Simulation summary

hybrid DFT (HSE06) gives CuBiS2 (space group Fdd2) a lattice parameter a of 7.654 Å, a lattice parameter b of 9.870 Å, a c lattice constant of 9.439 Å, a ρ_calc of 6.272 g/cm3, a mean NN distance of 2.383 Å and a minimum atomic pair distance r_min of 2.313 Å. When CuBiS2 (emplectite, Pnma) is measured, the density is 6.38 g/cm³.

rev-vdW-DF2 predicts that a freestanding sheet of 2H-CdI2 (2 layers) has a cleaving energy of 0.2 J m-2.

DFT (PBEsol) predicts that the (110) surface of MoGaO3 (space group C2/c) (13.4 Å film) (remark: not the ground state) has a total magnetic moment per atom of 0.4 μ_B/atom.

HISS predicts that triclinic CuWO4 (remark: not the ground state) has a theoretical Eg of 3.9 eV. As measured, CuWO4 (P-1) has a band gap of 2.25 eV.

hybrid DFT (HSE06) predicts that In4GaN5(100) surface (space group Imm2) (3.4 Å film) has a theoretical direct band gap of 2.465 eV. Experimentally, Ga0.2In0.8N (alloy, P63mc) has a band gap of 0.98 eV (film, 10 K, photoluminescence).

hybrid DFT (HSE06) predicts that TiTaCu (space group P4/nmm) has a theoretical Eg of 0.0 eV.

DFT (r2SCAN) predicts that TiCo2 (space group Pnma) (remark: doubtful) has an electronic density of states near the Fermi level (within about 0.4 eV) of 0.703 states/eV per atom, a spin polarisation near the Fermi level of -36.52 % and a maximum spin magnetic moment on a single atom of 1.340 Bohr magnetons.

SevenNet-0 (machine-learned potential) gives TaNbZn6 (space group P4/mmm) a volume of 15 Å3/atom.

DFT (PBEsol) gives Ti5Si2N3 (space group Immm) an electronic density of states near the Fermi level (within about 0.4 eV) of 0.651 states/eV per atom and a frequency of the highest optical mode at Γ in the computed cell of 696.5 1/cm.

hybrid DFT (HSE06) gives the (110) surface of CaYS2 (space group P4/mmm) (8.3 Å film) (remark: doubtful: it includes the strain energy of another functional's geometry) a surface energy γ of 0.5 J m-2.

DFT (r2SCAN) gives Ir3S2Te4 (space group C2/m) a formation energy per atom of -0.4 eV atom⁻¹.

PET-MAD-S 1.6 (machine-learned potential) predicts that Zr8Au(101) surface (space group I4/mmm) (11.6 Å film) has a surface energy γ of 1.8 J m-2.

PBEsol+DMFT gives NiSbO2(010) surface (space group C222_1) (8.4 Å film) a maximum PM-phase persistent d-shell moment of 0.889 Bohr magnetons and a maximum equal-time d-shell moment of 1.059 Bohr magnetons.

AM05 gives a neutral C self-interstitial (C_{i}) in cubic Ti2C (24-atom cell, Ti-rich) (remark: doubtful: it includes the strain energy of another functional's geometry) a defect formation enthalpy ΔHf of 0.2 eV.

DFT (PBEsol) gives a thin film exposing the (11-20) face of VTlF2 (about 10 Å thick (on the ordered crystal's own axes), with Al for the outermost Tl) a mean NN distance of 2.208 Å, a vertical distance between the top and bottom atoms of 8.052 Å and a nearest-neighbor distance between a substituted site and the rest of the film of 2.770 Å.

HISS gives Pb7Se6Te(100) surface (space group C2/m) (13.6 Å film) an E_vac − E_CBM of 3.5 eV.

PET-OMat-S (machine-learned potential) gives Sr4Ir2NiPtGa8 (space group Cm) a volume of 22 Å3/atom.

DFT (LDA) gives a neutral Li vacancy (V_{Li}) (6-fold site) in Li4SrBi2 (space group R-3m) (49-atom cell, from the pure elements) (remark: doubtful: it includes the strain energy of another functional's geometry) a defect formation enthalpy ΔHf of 1.3 eV.

HISS gives the (001) surface of orthorhombic LaYO3 (space group Pnma) (8.8 Å film) a valence band maximum below the vacuum level of 6.6 eV.

DFT (r2SCAN) predicts that Mg2RhAl3 (space group P6_3/mmc) has a formation energy per atom of -0.5 eV atom⁻¹.

WC gives VTaNbC3 (space group P3m1) an electronic density of states near the Fermi level (within about 0.4 eV) of 0.429 states/eV per atom.

BEEF-vdW gives Sr5Mg4Zn(101) surface (space group P4/mmm) (4.0 Å film) (remark: doubtful: it includes the strain energy of another functional's geometry) a surface energy γ of 0.6 J m-2.

hybrid DFT (HSE06) predicts that Mg2Cd3S4Se(100) surface (space group Imm2) (8.2 Å film) has a valence band maximum below the vacuum level of 6.7 eV.

DFT (LDA) predicts that Sc2CoIn(110) surface (space group P4/mmm) (8.9 Å film) has a work function of 3.6 eV.